{"compound": "AlB2N3", "space_group": "P63mc", "method": "DFT-HSE06", "calculated energy band gap [eV]": 5.3}
{"compound": "Be4Se3O", "space_group": "P-43m", "method": "SOGGA11-X", "calculated energy band gap [eV]": 4.4}
{"compound": "Cd5SeTe4", "space_group": "I-4", "method": "DFT-HSE06", "calculated energy band gap [eV]": 1.5, "observed": "Cd5SeTe4 (alloy, F-43m): band gap = 1.43 eV (photoluminescence)"}
{"compound": "Pb5Se4Te", "space_group": "R-3m", "system": "biaxially strained by +2% in the (0001) plane", "method": "DFT-HSE06", "calculated energy band gap [eV]": 0.7}
{"compound": "Mg4Rh3Ni", "space_group": "R-3m", "method": "HSEsol", "calculated energy band gap [eV]": 0.0}
{"compound": "1T-hafnium(IV) sulfide", "system": "+1.5% (0001) biaxial strain, out-of-plane dimension fixed", "method": "DFT (LDA)", "calculated energy band gap [eV]": 0.8, "observed": "unstrained HfS2 (P-3m1): band gap = 1.96 eV"}
{"compound": "Hf2Sn", "space_group": "Cmmm", "system": "-1% biaxial strain in the (100) plane", "method": "DFT-HSE06", "calculated energy band gap [eV]": 0.0}
{"compound": "GaIn4As3Sb2", "space_group": "R3m", "method": "DFT-HSE06", "calculated energy band gap [eV]": 0.0}
{"compound": "tantalum disilicide", "space_group": "Cmcm", "system": "constrained to the ZrSi2 lattice", "method": "MS-PBEl", "calculated energy band gap [eV]": 0.0, "observed": "unstrained TaSi2 (P6222): band gap = 0 eV (a metal, no gap)"}
{"compound": "InN", "space_group": "F-43m", "method": "PBEsol0", "calculated energy band gap [eV]": 1.0, "observed": "band gap = 0.61 eV (zincblende, direct)"}
{"compound": "titanium(II) oxide", "space_group": "P-62m", "method": "MS2", "calculated energy band gap [eV]": 0.0}
{"compound": "germanium(II) sulfide", "space_group": "Pmn2_1", "method": "DFT (LDA)", "remark": "doubtful", "calculated energy band gap [eV]": 0.4, "observed": "GeS (B16, Pnma): band gap = 1.77 eV"}
{"compound": "InGa3Sb2As2", "space_group": "Pm", "method": "DFT-PBEsol", "calculated energy band gap [eV]": 0.0}
{"compound": "Ga2Pd2CaSr", "space_group": "P-3m1", "method": "DFT-HSE06", "calculated energy band gap [eV]": 0.0}
{"compound": "GaAl5", "space_group": "Cmmm", "system": "constrained to the Al5Si lattice", "method": "OFR2", "calculated energy band gap [eV]": 0.0}
{"compound": "Al2PSb", "space_group": "R3m", "method": "PBE0-1/3", "calculated energy band gap [eV]": 2.1}
{"compound": "SnGe3C2", "space_group": "P3m1", "system": "under an applied pressure of 7.5 GPa", "method": "rSCAN", "calculated energy band gap [eV]": 0.0}
{"compound": "SbRh3", "space_group": "Pm-3m", "method": "DFT-PBEsol", "calculated energy band gap [eV]": 0.0}
{"compound": "MgScTiCSn", "space_group": "Pmmm", "method": "DFT-r2SCAN", "calculated energy band gap [eV]": 0.0}
{"compound": "Mg4IrAuIn2", "space_group": "P-6m2", "method": "HSE12s", "calculated energy band gap [eV]": 0.0}
{"compound": "AlCaBa2", "space_group": "P4/mmm", "system": "constrained to the Sr2CaAl lattice", "method": "HISS+SOC", "calculated energy band gap [eV]": 0.0}
{"compound": "CrV3Ta2", "space_group": "R-3m", "method": "PBEsol+DMFT", "calculated energy band gap [eV]": 0.0}
{"compound": "TiPbSe3", "space_group": "P4mm", "method": "DFT-PBEsol", "calculated energy band gap [eV]": 0.0}
{"compound": "MoCr3Ti2", "space_group": "R-3m", "method": "DFT-PBEsol", "calculated energy band gap [eV]": 0.0}